Calculated properties

crystal; symmetry; case; functional; remark; result; experimental value
orthorhombic WTaS4; #51; nanosheet, layer count 1; optB88-vdW; -; density of states within about 0.2 eV of the Fermi level 0.426 states/eV per atom; -
InAl3P4; I-42m; neutral In-on-Al antisite (site 1 of 2), 32-atom cell, from the pure elements; MACE-MPA-0 (machine-learned potential); -; formation energy 0.9 eV; -
GeSi3; C2/m; Al substituting for Ge, 1 in 8; BLYP; doubtful: it includes the strain energy of another functional's geometry; substitution energy 0.2 eV; -
orthorhombic GaIn2NAs2; #44; -; PET-OMAD-S (machine-learned potential); -; volume 21 Å³/atom; -
titanium(IV) oxide(B); #12; -; HSE; -; calculated smallest direct gap 4.403 eV; TiO2 (anatase, I41/amd): smallest direct gap 3.98 eV (experiment quoted from earlier work)
LaB2O4Cl; P-1; -; AM05; -; calculated band gap 4.4 eV; -
orthorhombic lithium metatantalate (LiTaO3); #63; (010) slab, 3.8 Å slab; GGA-PBEsol; -; "mean distance to the nearest neighbour 1.888 Å; distance between the film's outermost nuclei 2.303 Å; shortest distance between two atoms 1.819 Å"; -
hexagonal In2SeS; #187; neutral selenium monovacancy, cell size N_atoms = 32; HSE; -; "calculated widest gap near the Fermi level 0.960 eV; calculated gap between filled and empty levels 0.960 eV"; -